Within DFT-r2SCAN, the (1 1 -2) facet of Sc2GaAlO6 [P2_1/c] is found to have a γ_surf of 1.53 J/m^2. Within DFT-r2SCAN, Ni6GaSi [P4/mmm] is found to have a magnetic moment of 0.16 Bohr magnetons per atom. Within r2SCAN+D4, the (10-12) facet of Sc2TaS6 [P-31m] is found to have a γ_surf of 0.19 J/m^2. TaCo [Pm-3m] (elements: metals) was studied in DFT-r2SCAN, where its formation energy of the most stable exchange antisite pair equals 2.22 eV. A neutral O vacancy in CaMn(BO3)2 [R-3] (O-rich) was studied in r2SCAN+rVV10, where its formation energy equals 3.64 eV. Within DFT-r2SCAN, neutral Vac_O in orthorhombic Gd2TiO5 (O-rich) is found to have a formation energy of 5.92 eV. Within DFT-HSE06, Sr3MgSi2O8 [C2/c] is found to have a calculated band gap of 6.58 eV. In the lab, Sr3MgSi2O8 (monoclinic P21/a, P21/c) shows a band gap of 5.96 eV (powder, diffuse reflectance spectroscopy). The (1 0 1) facet of AcNi2As2 [Pnma] (no spin) was studied in DFT-PBEsol, where its γ_surf equals 1.15 J/m^2. Ba6Hf4O13 [P4/mmm] was studied in DFT-r2SCAN, where its mean specific surface energy of the Wulff polyhedron equals 0.65 J/m^2, its largest {hkl} Wulff area fraction equals 60 %, its equilibrium morphology flatness equals 2.69, its Wulff shape elongation equals 1 and its formation energy at a particle size of 5 nm equals -3.295 eV per atom. Within HSEsol, K2MgH4 [Pnma] is found to have a calculated direct band gap of 4.94 eV, a ρ of 1.42 g/cm^3 and an E_compound − E_competing phases of 66 meV per atom. Within DFT-r2SCAN, Sm3IrIn5 [P-62m] is found to have a mean atomic volume of 24.8 Å³ per atom. T2-MgAl2C2 [P-3m1] was studied in DFT-PBEsol, where its mean atomic volume equals 11.4 Å³ per atom. As measured, it has a volume of 11.49 Å³/atom (298 K, diffraction). Within DFT-HSE06, Rb2LiSbCl6 [Fm-3m] is found to have a calculated band gap of 3.73 eV. The (0 0 1) facet of Ca4Hf3O10 [Pbca] (slab: large) was studied in the study of adsorption in HSE06 (starting from r2SCAN's structures), where its ΔE_ads(OH) at the HSE06 level equals 1.42 eV. Within DFT-r2SCAN, the (0 1 0) facet of sinhalite (MgAlBO4) is found to have an ionization potential (IP) of 5.12 eV. Within DFT-r2SCAN, Nb2WRe5N12 [Amm2] is found to have a ρ of 11.03 g/cm^3, a cohesive energy Ec of 6.18 eV per atom and a DOS at the Fermi level of 0.338 per eV per atom.